Computed values

- In4Al3P5Sb2 (Cm): HSE calculated largest Eg near the Fermi energy 1.258 eV, calculated electronic gap between occupied and empty levels 1.258 eV
- CuCNS (P63mc), point defect Na_Cu, 1 in 8: PBE0 calculated largest Eg near the Fermi energy 4.221 eV, calculated electronic gap between occupied and empty levels 4.221 eV [experiment: undoped CuCNS (P63mc): band gap 3.6 eV]
- HgGa4Sb4Te (R3m), point defect As_Sb (site 3 of 4), 1 in 16: HSE calculated largest Eg near the Fermi energy 0.395 eV, calculated electronic gap between occupied and empty levels 0.395 eV
- Fr3FeF6 (Fm-3m): r²SCAN+rVV10 calculated largest Eg near the Fermi energy 2.648 eV, calculated electronic gap between occupied and empty levels 2.648 eV